With HSE06+D3(BJ), we obtain for C2H12F6N6Ti [C2/m] (under 2 GPa) a V/N of 9 Å^3/atom.
With PET-MAD-S 1.6 (machine-learned potential), we obtain for K3Rb3H4Cl2 [C2] a polycrystalline shear modulus in the Voigt-Reuss-Hill approximation of 9.77 GPa, a Hill-averaged Young's modulus of 23.96 GPa, a Poisson's ratio (Hill) of 0.226, a vL (polycrystal) of 3.540 km/s, a S-wave velocity of the polycrystalline material of 2.107 km/s and an elastic Debye temperature θD of 228.2 K.
Calculations on MgCdZn4O6 [P3] ((0001) in-plane biaxial strain of +1.5%) with hybrid DFT (HSE06) yield a unit-cell edge length a of 5.840 angstrom, a c-axis lattice parameter of 5.204 angstrom, a ρ_calc of 5.339 g/cm3, an average nearest-neighbor distance of 1.999 angstrom, a shortest bond length from O to its first coordination sphere of 1.954 angstrom and a maximum distance from O to its first-shell neighbors of 2.258 angstrom.
With SevenNet-0 (machine-learned potential), we obtain for PtHgF6 [R-3] (+0.8% axial strain in the [0001] direction) a V/N of 15 Å^3/atom.
Calculations on LaScPtFeZn4 [Amm2] with PET-OMat-S (machine-learned potential) yield a polycrystalline shear modulus in the Voigt-Reuss-Hill approximation of 20.68 GPa, a Hill-averaged Young's modulus of 56.40 GPa, a Poisson's ratio (Hill) of 0.363, a vL (polycrystal) of 3.513 km/s, a S-wave velocity of the polycrystalline material of 1.627 km/s and an elastic Debye temperature θD of 206.3 K.
With DFT (r2SCAN), we obtain for 4H-silicon carbide (+3% shear deformation between [1-100] and [11-20]) a mh* (harmonic average over directions) of 0.663 m0, a strain energy Es of 6.075 meV/atom and a shearing stress (τ) of 6.283 GPa. Experiment gives unstrained SiC (4H, P63mc) a hole mass of 1 m_e (density-of-states).
With GFN1-xTB (tight binding), we obtain for ordered Si0.5Ge0.5 [P-6m2] (+1.5% biaxial strain in (10-10), no Poisson relaxation) (remark: without LO-TO splitting) a maximum zone-center phonon frequency (no LO-TO splitting) of 339 cm⁻¹. As measured, Si0.5Ge0.5 (diamond-type random alloy, Fd-3m) has a highest zone-centre phonon of 490 cm⁻¹ (film, 300 K, Raman scattering).
Calculations on HfPdSi [Pnma] ((001) in-plane biaxial strain of +1.5%) with PET-MAD-S 1.6 (machine-learned potential) yield a strain energy Es of 6.628 meV/atom and an average in-plane normal stress (+ tensile, − compressive) of 4.328 GPa.